{"formula": "Ge2TeSe", "case": "sheet", "xc": "PBE", "electron affinity χ [eV]": 3.45}
{"formula": "Mg2STe", "sg": "P3m1", "xc": "PBEsol", "elastic constant C33 [GPa]": 67.72, "elastic constant C44 [GPa]": 10.65, "Poisson's ratio νH in the Hill approximation": 0.363, "isotropic aggregate VP [km/s]": 4.435, "S-wave velocity of the polycrystalline material [km/s]": 2.058, "Debye temperature derived from elastic moduli [K]": 228.6}
{"formula": "ZrMoC2", "sg": "R-3m", "xc": "LDA", "average volume per atom [Å^3/atom]": 11.1}
{"formula": "VZr3N", "sg": "Cmcm", "case": "constrained to the Zr3AlN lattice", "xc": "optB88-vdW", "D(E) averaged from about 0.2 eV below to about 0.2 eV above EF [states/eV per atom]": 0.833, "near-EF spin polarization [%]": 1.57, "highest spin moment of any atom [μB]": 1.819}
{"formula": "ScGeSe2I", "sg": "I-4m2", "xc": "LDA", "calculated minimum direct band gap [eV]": 0.792}
{"formula": "NiTiHf2Si8", "sg": "Pm", "case": "biaxial ε∥ = +3%, (001) plane", "xc": "PBEsol", "longest Ni–X distance (X = first-shell neighbor) [Å]": 2.441, "out-of-plane strain normal to (001) [%]": -2.981}
{"formula": "Hf4CAs4", "sg": "I4/mmm", "xc": "PET-OMat-S (machine-learned potential)", "lowest optical-branch frequency at the BZ center (negative for an imaginary mode) [cm-1]": 21.05}
{"formula": "La2Ag4MgIn", "sg": "P4/mmm", "xc": "PET-MAD-S 1.6 (machine-learned potential)", "arithmetic mean of the Voigt and Reuss shear moduli [GPa]": 5.77, "Hill Young's modulus EH [GPa]": 16.78, "elastic constant C11 [GPa]": 67.14, "elastic constant C12 [GPa]": 58.29, "elastic constant C13 [GPa]": 56.46, "elastic constant C33 [GPa]": 72.86}
{"formula": "Ag4AlVO6", "sg": "F222", "case": "+3% uniaxial strain along [010], other dimensions held", "xc": "PBE", "calculated minimum direct band gap [eV]": 0.181}
{"formula": "Zr2SrBaO6", "sg": "Imm2", "case": "at a pressure of 8 GPa", "xc": "LDA", "effective mass of electrons [m0]": 0.62}
{"formula": "BiSb3Te6", "sg": "Cm", "case": "biaxial ε∥ = +1%, (100) plane", "xc": "PBE+D3(BJ)", "remark": "doubtful", "D(E) averaged from about 0.2 eV below to about 0.2 eV above EF [states/eV per atom]": 0.044}
{"formula": "K2HI", "sg": "P4/mmm", "case": "at a pressure of 1 GPa", "xc": "PBEsol", "lattice constant a [Å]": 3.837, "unit cell dimension c [Å]": 7.615, "D_calc [g/cm^3]": 3.053, "average nearest-neighbor distance [Å]": 3.249}
{"formula": "Al4GeSiS10", "sg": "Pmn21", "xc": "LDA", "effective mass of electrons [m0]": 0.32}
{"formula": "Sc3BiO6", "sg": "R3", "xc": "MACE-MPA-0 (machine-learned potential)", "lowest optical-branch frequency at the BZ center (negative for an imaginary mode) [cm-1]": 119.8}
{"formula": "ScNi5", "sg": "P6/mmm", "xc": "PET-OMat-S (machine-learned potential)", "average volume per atom [Å^3/atom]": 12.8, "experiment": "volume = 12.34 Å³/atom (diffraction)"}
{"formula": "Nb3Cr3C4", "sg": "P4mm", "case": "at 2.5 GPa", "xc": "AM05", "net magnetization [Bohr magnetons per atom]": 0.53}